Simulation summary

Task: estimate the PET-OMat-S (machine-learned potential) result for Ti$_{3}$CN$_{2}$ (Cmcm).
Answer: v$_{t}$ (polycrystal) 5.902 km/s and elastic Debye temperature θ$_{D}$ 907.5 K

Task: estimate the HSE06@PBE result for Pb$_{2}$MgMoO$_{6}$ (I4/m) (-3% biaxial strain in the (001) plane, other dimensions held).
Answer: calculated bandgap 2.72 eV

Task: estimate the DFT-PBE result for SiGeO4 (F-43m) (remark: doubtful).
Answer: length of lattice vector a 7.779 Å

Task: estimate the DFT (LDA) result for a sheet of HfZrSn$_{2}$Te$_{8}$ (-1.5% biaxial strain in its plane).
Answer: E$_{vac}$ − E$_{F}$ 5.25 eV

Q: What does DFT (LDA) give for ZnCl$_{2}$ (P$\bar{3}$m1)?
A: The volume is 19.7 Å³/atom.
Experiment gives ZnCl2 (P21/c) a volume of 25.10 Å³/atom (diffraction).

Task: estimate the DFT-PBEsol result for Ta$_{2}$NbCN$_{2}$ (Pm).
Answer: calculated bandgap 0.00 eV

Task: estimate the HSE06@PBE result for Ta2O5 (Cmmm) (+1.5% biaxial strain in the (001) plane).
Answer: calculated E$_{g}$^dir 4.538 eV
As measured, unstrained Ta2O5 (Amm2) has a band gap of 4.0 eV (powder, diffuse reflectance).

Task: estimate the DFT-PBEsol result for Pt$_{5}$InP (P4/mmm).
Answer: density of states within about 0.2 eV of the Fermi energy 0.194 states/eV per atom

Task: estimate the DFT (LDA) result for bcc Mo (at 6 GPa).
Answer: density of states within about 0.2 eV of the Fermi energy 0.616 states/eV per atom and mean Fermi velocity ⟨v$_{F}$⟩ 8.206 10⁵ m/s

Task: estimate the HSE06@PBE result for a sheet of WMo$_{3}$SSe$_{7}$ (remark: doubtful).
Answer: EA 3.58 eV

Task: estimate the r²SCAN+rVV10 result for InPO4 (P3121) (remark: doubtful: the result may have an error that comes from the set-up or the analysis).
Answer: hole effective mass (harmonic mean over directions) 6.195 m0

Task: estimate the WC result for CaSnO3 (Pm-3m) (on the lattice of CaTiO3).
Answer: conduction-band effective mass 0.28 m0

Q: What does DFT-PBEsol give for PbHg$_{2}$ZnTe$_{4}$ (Pmm2) (+1% biaxial strain in the (001) plane)?
A: The volume is 35.2 Å³/atom.

Task: estimate the PET-OMAD-S (machine-learned potential) result for Hf$_{4}$CN$_{2}$ (Cmme).
Answer: volume 13.3 Å³/atom

Q: What does r²SCAN+D4 give for Li$_{2}$Be$_{2}$CTe (P4mm)?
A: The density of states within about 0.2 eV of the Fermi energy is 0.154 states/eV per atom.

Task: estimate the rev-vdW-DF2 result for Sn$_{3}$PbO$_{4}$ (Cm).
Answer: formation energy -1.31 eV per atom

Q: What does DFT (LDA) give for YScPt$_{2}$Ga$_{10}$ (Pmmm)?
A: The ρ is 8.485 g/cc, the mean nearest-neighbour distance is 2.614 Å, the length of lattice vector a is 4.250 Å, the lattice constant b is 6.615 Å, the c-axis lattice parameter is 8.502 Å and the ⟨d$_{NN}$⟩ (Pt site, 8-fold coordination) is 2.539 Å.

Q: What does PBE0@PBE give for ordered In$_{0.5}$Ga$_{1.5}$O$_{3}$ (R3) (-2.4% biaxial strain in the (0001) plane)?
A: The calculated bandgap is 4.80 eV.
As measured, In0.5Ga1.5O3 (alloy, monoclinic beta-Ga2O3 type (dominant), C2/m) has a band gap of 4.55 eV (film).

Q: What does GFN1-xTB (tight binding) give for ordered GaAs$_{0.8}$Sb$_{0.2}$ (R3m) (+1.2% uniaxial strain along [0001])?
A: The strain energy is 1.004 meV per atom and the uniaxial stress (+ tensile, − compressive) is 1.074 GPa.

Q: What does HSE06@PBE give for CdZnSSe (P3m1)?
A: The calculated E$_{g}$^dir is 1.420 eV.
In the lab, Cd0.5Zn0.5S0.5Se0.5 (wurtzite, P63mc) shows a band gap of 2.43 eV (film, 300 K, optical transmission).

Q: What does SevenNet-0 (machine-learned potential) give for GaAlAsSb (P3m1)?
A: The formation energy is -0.27 eV per atom.

Q: What does DFT-PBE give for Pb$_{3}$In$_{2}$O$_{6}$ (I4/mmm)?
A: The calculated E$_{g}$^dir is 1.363 eV.

Task: estimate the DFT (r2SCAN) result for hcp Pb (P6$_{3}$/mmc).
Answer: volume 30.9 Å³/atom
Experimentally, it has a volume of 29.31 Å³/atom (diffraction).

Q: What does PBE0@PBE give for MgCdSTe (R3m)?
A: The calculated E$_{g}$^dir is 2.128 eV.

Task: estimate the DFT-PBEsol result for a sheet of CuI.
Answer: EA 2.58 eV

Task: estimate the DFT (LDA) result for BN (P$\bar{6}$m2).
Answer: shear modulus (VRH average) 104.1 GPa, Young's modulus (Voigt–Reuss–Hill average) 255.0 GPa, C$_{11}$ 959.4 GPa, C$_{12}$ 237.7 GPa and C$_{13}$ -1.00 GPa
Experimentally, BN (cubic, F-43m) has a shear modulus of 409 GPa. Experimentally, BN (α, P63/mmc) has a Young's modulus of 33.73 GPa (ceramic, 298 K, hot-pressed, perpendicular to pressing direction).

Task: estimate the DFT-PBE result for KSbN2O8 (R-3) (+1.5% biaxial strain in the (0001) plane).
Answer: strain perpendicular to the (0001) plane -1.537 %

Q: What does DFT-PBEsol give for Sb$_{2}$Sn$_{2}$O$_{7}$ (Fd$\bar{3}$m)?
A: The volume is 13.2 Å³/atom.

Task: estimate the DFT-PBEsol result for SiPb (I-4m2).
Answer: ρ 8.380 g/cc, mean nearest-neighbour distance 2.853 Å, length of lattice vector a 5.494 Å, c-axis lattice parameter 3.089 Å and ⟨d$_{NN}$⟩ (Pb site, 6-fold coordination) 2.932 Å

Task: estimate the SevenNet-l3i5+D3(BJ) (machine-learned potential) result for ordered Sc$_{0.8}$In$_{0.2}$N (I4/mmm).
Answer: C$_{44}$ 120.0 GPa

Q: What does DFT (r2SCAN) give for Cu2SnS3 (Cc) (-2.4% biaxial strain in the (001) plane)?
A: The length of lattice vector a is 6.482 Å, the lattice constant b is 11.22 Å, the c-axis lattice parameter is 6.755 Å, the ρ is 4.884 g/cc, the mean nearest-neighbour distance is 2.292 Å and the d$_{min}$(Cu–first shell) is 2.263 Å.
In the lab, Cu2SnS3 (Cc) shows a = 6.653, b = 11.537, c = 6.665 Å (single crystal, single-crystal X-ray diffraction, on the paper's own axes). In the lab, unstrained Cu2SnS3 (monoclinic, Cc) shows a density of 4.708 g/cm³ (X-ray density).

Task: estimate the DFT-PBE result for Ti3Nb2WN6 (Cmmm) (remark: doubtful: it includes the strain energy of another functional's geometry).
Answer: formation energy -1.15 eV per atom